First-principles data

compound, symmetry, case, theory, remark, result, measured
Pb2ZnSnS4, "Pmm2, #25", -, GGA-PBEsol, -, volume 23.0 Å3/atom, -
MgLa2FeS6, "R-3, #148", -, GGA-PBEsol, -, B0 75 GPa, -
Ba2CoAuN, "P4/mmm, #123", -, optB88-vdW, -, density of states within about 0.2 eV of the Fermi energy 0.483 states/eV per atom, -
SrNi2Si2, "I4/mmm, #139", -, HSE, -, density of states within about 0.2 eV of the Fermi energy 0.411 states/eV per atom, -
Mn2CoSn, F-43m, -1% biaxial strain in the (111) plane, HSE, "doubtful: the run may have ended in a false, metastable or unconverged electronic or spin state", spin polarization P close to the Fermi level 0.20 %; maximum local spin moment 4.010 Bohr magnetons, -
CuSiAsSe, "R3m, #160", -, r2SCAN-L, doubtful: it includes the strain energy of another functional's geometry, enthalpy of formation -0.18 eV per atom, -
Cu3Sn, P63/mmc, -2% biaxial strain in the (0001) plane, HSE, -, volume 14.1 Å3/atom, "unstrained Cu3Sn (Cmcm): volume 14.27 Å³/atom (293 K, diffraction)"
SrCa2SSe2, "Immm, #71", -, LDA, -, harmonic average of the effective mass of holes over crystal directions 0.420 m_e, -
zinc-blende GaSb, "F-43m, #216", "+6.75% shear, axes [110] and [001]", vdW-DF-C09, -, lowest ω_opt(Γ) (< 0 if imaginary) 213.3 1/cm, -
Ba2TiMnSe6, "P-3m1, #164", under biaxial strain of +1.5% in the (0001) plane, SevenNet-l3i5 (machine-learned potential), not the ground state, strain energy Es 2.383 meV/atom; average in-plane stress (tensile positive) 0.945 GPa, -
Y3S2, "R-3m, #166", -, GGA-PBEsol, -, B0 77 GPa, -
α-BaHfP2O8, -, -, HSE, -, calculated band gap 6.82 eV, -
In4NP2As, "R3m, #160", at 4 gigapascals, r²SCAN, -, relative volume change -4.869 %, -
ordered Ga0.5Al0.5P0.25As0.75, "Fmm2, #42", under biaxial strain of +1.5% in the (001) plane, r²SCAN, -, static k value 11.7, -
CdThF6, "Fm-3m, #225", lattice fixed to that of CaThF6, GGA-PBEsol, without LO-TO splitting, top zone-centre optical mode 567 1/cm, -
AlBAs2, "P-4m2, #115", under biaxial strain of +0.75% in the (001) plane, GGA-PBEsol, -, volume 18.1 Å3/atom, -
RbK2LaBr6, "R3, #146", -, GGA-PBEsol, -, volume 40.5 Å3/atom, -
LuSbO4, "C2/m, #12", -, r²SCAN, -, mean Lu-site bond distance (CN = 6) 2.233 Å, -
CdHfO3, "R-3, #148", -, r²SCAN, -, volume 13.1 Å3/atom, -
NaLi2O3, R32, -, GGA-PBEsol, -, me* 0.71 m_e, -
CsKTe, "F-43m, #216", -, MACE-MPA-0+D3(BJ) (machine-learned potential), -, B0 14 GPa, -
CsZnSb, "F-43m, #216", -, LDA, -, lowest ω_opt(Γ) (< 0 if imaginary) 90.48 1/cm, -
RuPt, "P4/mmm, #123", -, optB88-vdW, without LO-TO splitting, top zone-centre optical mode 199 1/cm, -
Ag2HgSnSTe3, "Cm, #8", at 8 gigapascals, GGA-PBEsol, without LO-TO splitting, top zone-centre optical mode 337 1/cm, -